{"compound": "enargite Cu₃AsS₄", "system": "+1% biaxial strain in the (001) plane", "expt.": "Cu3AsS4 (Pmn21): a = 7.413, b = 6.44, c = 6.158 Å (diffraction, on the paper's own axes); unstrained Cu3AsS4 (enargite, Pmn21): density 4.4 g/cm³ (mineral, specific gravity)", "method": "DFT-PBE", "length of lattice vector a [angstrom]": 7.538, "b lattice parameter [angstrom]": 6.538, "unit cell dimension c [angstrom]": 6.144, "D_calc [g/cm^3]": 4.319, "avg. NN distance r_NN [angstrom]": 2.295, "min. As–1NN distance [angstrom]": 2.295}
{"compound": "AlV₂C MAX phase", "system": "-1% biaxial strain in the (0001) plane", "expt.": "unstrained AlV2C (P63/mmc): a = 2.91, c = 13.14 Å (powder, XRD), density 4.81 g/cm³ (polycrystal)", "method": "DFT (r2SCAN)", "length of lattice vector a [angstrom]": 2.858, "unit cell dimension c [angstrom]": 13.20, "D_calc [g/cm^3]": 5.011, "avg. NN distance r_NN [angstrom]": 2.184, "min. Al–1NN distance [angstrom]": 2.718, "maximum first-shell bond length around aluminum [angstrom]": 2.858}